Computed values

Hf3Co2Si3 (Cmcm, orthorhombic) | DFT-r2SCAN | volume 15 Å³ per atom
defect chalcopyrite HgIn2Te4 (I-4, tetragonal) | r²SCAN+rVV10 | volume 35 Å³ per atom [experiment: volume = 33.81 Å³/atom (diffraction)]
Cd2Ge2Sb3P (C2, monoclinic) | r²SCAN+rVV10 | volume 29 Å³ per atom
ZnGa2GeN4 (I-42m) | DFT-r2SCAN | volume 11 Å³ per atom
SrMo2O2(P2O7)2 (P21/c, monoclinic) | DFT-r2SCAN | volume 13 Å³ per atom
La2Cu5Ge3 (Ibam, orthorhombic) | DFT-r2SCAN | volume 18 Å³ per atom
Ag2HfIn (Fm-3m, cubic) | DFT-r2SCAN | volume 19 Å³ per atom
La2PtO4 (Cmce, orthorhombic) | r²SCAN+rVV10 | volume 15 Å³ per atom
GdFeO3-type lanthanum titanium trioxide | r²SCAN+rVV10 | volume 12 Å³ per atom [experiment: volume = 12.52 Å³/atom (diffraction)]
LiBa2Zn (R3m) | rev-vdW-DF2 | volume 40 Å³ per atom
TaCuAl (Amm2, orthorhombic) | DFT-r2SCAN | volume 14 Å³ per atom
stannite Ag2ZnSiS4 | DFT-r2SCAN | volume 21 Å³ per atom
B6O (R-3m) | DFT-r2SCAN | volume 7 Å³ per atom [experiment: volume = 7.34 Å³/atom (diffraction)]
HfCrB4 (P6/mmm) | DFT-r2SCAN | volume 9 Å³ per atom
HgIn6Te4 (P-1) | r²SCAN+rVV10 | volume 30 Å³ per atom
Rb3In2As2 (Immm, orthorhombic) | r²SCAN+rVV10 | volume 36 Å³ per atom
Sc3AlO (Pm-3m) | DFT-r2SCAN | volume 17 Å³ per atom
Mg2V2O7 (P-1) | DFT-r2SCAN | volume 12 Å³ per atom [experiment: volume = 12.13 Å³/atom (diffraction)]
BaMg5P4 (P-3m1, trigonal) | DFT-r2SCAN | volume 22 Å³ per atom
LiBeN (P21/c, monoclinic) | DFT-r2SCAN | volume 8 Å³ per atom [experiment: volume = 8.58 Å³/atom (diffraction)]
Zr4RhSi (Cmmm, orthorhombic) | DFT-r2SCAN | volume 20 Å³ per atom
CsAsTe2 (P21/c, monoclinic) | r²SCAN+rVV10 | volume 38 Å³ per atom
Ag2BeSnS4 (I-4, tetragonal) | r²SCAN+rVV10 | volume 21 Å³ per atom
NaPd3Si2 (Imm2, orthorhombic) | DFT-r2SCAN | volume 16 Å³ per atom